Computed values

Cd3SbCl3 in Pm-3m by SCAN -> density of states within about 0.2 eV of the Fermi level 0.077 states/eV per atom
ZrNbS₄ in P2/m by r2SCAN+D3(BJ) -> mean distance from the Zr site to its 6 nearest neighbours 2.549 Å
1T-HfSe2 in P-3m1, +1.5% uniaxial strain along [0001] by vdW-DF2 -> calculated band gap 0.78 eV [experimental value: unstrained HfSe2 (P-3m1): band gap = 1.0 eV (295 K, scanning tunnelling spectroscopy)]
Pt₂Ni₃AgAl₆ in Amm2 by DFT-PBEsol -> formation energy -0.64 eV per atom
dicobalt boride in I4/mcm by DFT (LDA) -> volume 8.1 Å³ per atom [experimental value: volume = 8.85 Å³/atom (diffraction)]
LiPd₂In in Fm3̄m by DFT-PBEsol -> volume 15.2 Å³ per atom
Ti₂ZrSe₅Te in P3m1, +1.5% biaxial strain in the (0001) plane by r2SCAN+rVV10 -> lattice constant a 3.729 Å, lattice constant c 18.52 Å, density 5.281 g/cm³, mean distance to the nearest neighbour 2.636 Å, shortest distance from Se to its first shell of neighbours 2.546 Å, longest distance from Se to its first shell of neighbours 2.683 Å
NaRhAs in P2₁3 by PBEsol+DMFT -> largest lasting moment of a d shell in the paramagnet 0.069 μB, largest instantaneous moment of a d shell 1.149 μB, mass enhancement of the quasiparticles 1.083
carbon tetrafluoride in C2/c, at 4 GPa by rVV10 (remark: without LO-TO splitting) -> highest zone-center phonon frequency 1228 cm⁻¹
BaSb₃ in P2₁/c by GW (G0W0 from r2SCAN) -> calculated band gap 0.97 eV
Nb2Se5 in Pmma by DFT-PBEsol -> formation energy -0.36 eV per atom
NbMoIr₆ in P6̄m2, +0.8% uniaxial strain along [1-100] by PET-MAD-S 1.6 (machine-learned potential) -> volume 14.7 Å³ per atom
Ba₃Au₄In₂ in C2/m by PET-OMAD-S (machine-learned potential) -> volume 28.2 Å³ per atom
FeRh2Te4 in P-1 by DFT-HSE06 -> net magnetic moment 0.00 μB per atom
Hf₂Sn in I4/mmm by DFT-r2SCAN -> formation energy -0.33 eV per atom
europium(II) iodide in Pnma by DFT-PBEsol -> shear modulus (Hill average) 9.69 GPa, Young's modulus (Hill average) 24.68 GPa, largest spin moment on one atom 6.896 μB, Poisson's ratio (Hill average) 0.274, longitudinal speed of sound in a polycrystal 2.330 km/s, transverse speed of sound in a polycrystal 1.301 km/s
Ti2V4MoWC4 in Cm by HISS+SOC -> density of states within about 0.4 eV of the Fermi level 0.231 states/eV per atom
TiPt₂Al in P4/mmm, -1% biaxial strain in the (001) plane by PET-MAD-S 1.6 (machine-learned potential) -> lowest optical phonon at the zone centre (negative if imaginary) 74.95 cm⁻¹
V₂FeIr₉ in P4/mmm by DFT-r2SCAN (remark: not the ground state) -> density 18.89 g/cm³, mean distance to the nearest neighbour 2.664 Å, lattice constant a 3.810 Å, lattice constant c 11.43 Å, mean distance from the Fe site to its 12 nearest neighbours 2.711 Å
AlGa₃S₄Br₄ in Cm by GW (G0W0 from r2SCAN) -> calculated band gap 4.52 eV
ZrSeTe in I2₁2₁2₁, +1% uniaxial strain along [010] by evGW0@r2SCAN -> calculated band gap 2.36 eV
Mg2Au5P2 in P4/mmm, on the lattice of Mg2Pd5P2 by DFT-r2SCAN -> density of states within about 0.2 eV of the Fermi level 0.199 states/eV per atom
C₆Cl₈O₄ in P1̄ by rVV10 -> bulk modulus 11 GPa
AgCd2AlS4 in I-42m by DFT-HSE06 -> calculated band gap 2.49 eV
CaRhSe₃ in Cmcm by DFT-HSE06 -> density of states within about 0.2 eV of the Fermi level 0.292 states/eV per atom
Ti₂FeIr in P4/mmm by DFT-PBEsol -> calculated band gap 0.00 eV
TiAg in Imma by PET-OMat-S (machine-learned potential) -> formation energy 0.15 eV per atom [experimental value: TiAg (P4/nmm): formation enthalpy = -3.199 kJ/mol (powder, direct synthesis calorimetry)]
Sc₆Ni₂Ru₃ in Immm by DFT-PBEsol -> bulk modulus 123 GPa
HfWNbC₃ in P3m1 by DFT-HSE06 -> density of states within about 0.2 eV of the Fermi level 0.266 states/eV per atom
Pb3Si3N8 in P-6 by PET-OMAD-S (machine-learned potential) -> lowest optical phonon at the zone centre (negative if imaginary) -140.5 cm⁻¹
Cs₂HfBr₅I in I4mm by r2SCAN+rVV10 -> onset of strong absorption (10 per μm) 3.429 eV, reflectance at 589 nm 12.09 %, refractive index at 589 nm 2.066, extinction coefficient at 589 nm 0.000, refractive index at 193 nm 2.188, extinction coefficient at 193 nm 0.490
NaCaCoH₆ in F4̄3m by MACE-MPA-0 (machine-learned potential) (remark: without LO-TO splitting) -> highest zone-center phonon frequency 1843 cm⁻¹